ordered Ge₀.₂₅Si₀.₇₅O₂ (space group P2/m), Al substituting for Si (site 1 of 2), 1/12 substitution / vdW-DF-cx / calculated largest gap near E_F 3.738 eV / calculated HOMO-LUMO energy gap ΔE_HL 0.000 eV
In₂CuLiSe₄ (space group I-4), neutral vacancy on the Se sublattice, 32-atom simulation cell, with respect to the elemental phases / PBEsol+D3 (remark: doubtful: it includes the strain energy of another functional's geometry) / defect formation energy 2.40 eV
YLuPCl (space group R3m) / PET-OMAD-S (machine-learned potential) (remark: doubtful: it relaxed to a cell whose proportions differ from the given one's by over 8%) / single-crystal elastic constant C44 24.93 GPa / VRH Poisson's ratio 0.270 / longitudinal sound velocity v_l (polycrystalline) 3.554 km s⁻¹ / transverse sound velocity v_t of the polycrystalline aggregate 1.995 km s⁻¹ / θ_D^el 238.5 K
InLiO, (110) film, about 9 Å thick (on the ordered crystal's own axes) / PBE / a-axis lattice constant 4.285 Å / lattice constant b 4.517 Å / mean nearest-neighbor separation 2.116 Å / thickness t measured between outermost atomic centres 7.034 Å
ordered W₀.₅Mo₀.₅Se₂ (space group Cm), 2D sheet, 2-layer / HSE06@PBE / calculated band gap E_g 1.77 eV; vs observed: W0.5Mo0.5Se2 (monolayer, P63/mmc): optical gap 1.63 eV (monolayer, 12 K, photoluminescence)
BiInNi₂(100) slab (space group Pmn2₁), 4.1 Å thick film / r2SCAN (remark: doubtful: it includes the strain energy of another functional's geometry) / surface energy per unit area 0.68 J/m^2
WTiC₂ (space group R-3m), B substituting for C, 1/26 substitution / r2SCAN / density of electronic states g(E) within roughly 0.4 eV on either side of the Fermi level 0.316 states/eV per atom
ordered Na₀.₇₅Li₀.₂₅F (space group Pm-3m) / PBEsol / average high-frequency dielectric constant 1.931 / long-wavelength refractive index n_∞ averaged over polarisation directions 1.390 / birefringence Δn (n_e − n_o) 0.000
ordered InP₀.₅Sb₀.₅(11-20) slab (space group R3m), 6.7 Å thick film / PBE / surface energy per unit area 0.41 J/m^2
HCaOCl (space group P6₃mc), P substituting for O, x_P = 12.5% / r2SCAN / a-axis lattice constant 3.893 Å / lattice parameter c 10.38 Å / avg. dopant–NN distance 1.384 Å / volume change per atom 7.100 %
Ir₇Sc₄Si₆ (space group Im-3m), neutral vacancy on the Si sublattice, supercell of 34 atoms / PBEsol / density of electronic states g(E) within roughly 0.4 eV on either side of the Fermi level 0.516 states/eV per atom
InSe(010) slab (space group Pnnm), 5.5 Å thick film / PBE+D3(BJ) (remark: doubtful: it includes the strain energy of another functional's geometry) / surface energy per unit area 0.52 J/m^2